Within HSE03, TiSTe [P3m1, No. 156] (+3.6% biaxial strain in the (0001) plane, other dimensions held) (remark: doubtful: the gap is so narrow that the bands may be crossed or inverted) is found to have a computed minimum vertical band gap of 0.340 eV.

Within AM05, AgCd₂InSe₄ [I-42m, No. 121] is found to have a computed minimum vertical band gap of 0.254 eV.

Within HLE17, SrSnS₃ [Cmcm, No. 63] is found to have a computed minimum vertical band gap of 0.497 eV.

NaIn₄I₅ [R-3m, No. 166] was studied in HSE06, where its computed minimum vertical band gap equals 2.066 eV.

C₁₀HgMn₂O₁₀ [P-1, No. 2] (+4.5% biaxial strain in the (010) plane) was studied in r²SCAN+rVV10, where its computed minimum vertical band gap equals 3.046 eV.

Within LDA, Ar [P6₃/mmc, No. 194] (at 8 GPa) is found to have a computed minimum vertical band gap of 9.325 eV. In the lab, Ar (solid, Fm-3m) at ambient pressure shows a band gap of 14.17 eV (Wannier exciton series limit, exciton absorption spectra).

CuAgC4N6 [Amm2] (+1% biaxial strain in the (001) plane) was studied in r²SCAN0, where its computed minimum vertical band gap equals 4.713 eV.

C₆H₈Al₂O₄ [P-1, No. 2] was studied in LDA, where its computed minimum vertical band gap equals 3.377 eV.

K₃ClBr₂ [P-3m1, No. 164] was studied in evGW0@r²SCAN, where its computed minimum vertical band gap equals 7.773 eV.

MgCd₃S₂Se₂ [R3m, No. 160] was studied in BLYP, where its computed minimum vertical band gap equals 0.925 eV.

CSe₂ [P4₂/mnm, No. 136] (at 2 GPa) was studied in HLE17, where its computed minimum vertical band gap equals 2.179 eV.

C₈H₆N₂S₆ [P2₁/c, No. 14] (at 0.5 GPa) was studied in HSE06+D3, where its computed minimum vertical band gap equals 1.372 eV.

monoclinic HfO2 [P21/c] (-0.75% biaxial strain in the (001) plane) was studied in PBEsol, where its computed minimum vertical band gap equals 4.055 eV. Experiment gives unstrained HfO2 (monoclinic, P21/c) a smallest direct gap of 5.61 eV (powder, 300 K, diffuse reflectance).

ordered GaAs₀.₂Sb₀.₈ [I-4, No. 82] was studied in TASK, where its computed minimum vertical band gap equals 0.818 eV. Measurements on GaAs0.2Sb0.8 (alloy, F-43m) find a band gap of 0.68 eV (polycrystal, 300 K, optical).

NaYO₂ [P6₃/mmc, No. 194] (at 10 GPa) was studied in r²SCANh, where its computed minimum vertical band gap equals 5.934 eV.

Within r2SCAN, Ga₃AlPAs₃ [P3m1, No. 156] (+2% biaxial strain in the (10-10) plane, other dimensions held) is found to have a computed minimum vertical band gap of 1.062 eV.